DFT results

Within DFT-PBEsol, CdCu₂O₃ (P3m1) (-1.6% biaxial strain in the (0001) plane) is found to have an a-axis lattice constant of 3.217 angstrom, a unit-cell parameter c of 16.57 angstrom, a crystal density of 6.431 g/cm^3, an average nearest-neighbour interatomic distance of 1.982 angstrom, a d_min(O–first shell) of 1.899 angstrom and a longest O–neighbour distance in the first coordination sphere of 2.187 angstrom. Within SevenNet-0 (machine-learned potential), CuH (P63mc) is found to have a volume of 8.0 Å^3/atom. Measurements on it find a volume of 8.36 Å³/atom (diffraction). Within DFT-PBEsol, InAlAsSb (Pmm2) (at 2 GPa) is found to have an a-axis lattice constant of 5.310 angstrom, a unit-cell edge length b of 5.379 angstrom, a unit-cell parameter c of 3.079 angstrom, a crystal density of 6.392 g/cm^3 and an average nearest-neighbour interatomic distance of 2.753 angstrom. Within DFT-r2SCAN, CN₄Nb₄Ti (R3m) is found to have a density of states within about 0.2 eV of the Fermi energy of 0.423 states/eV per atom.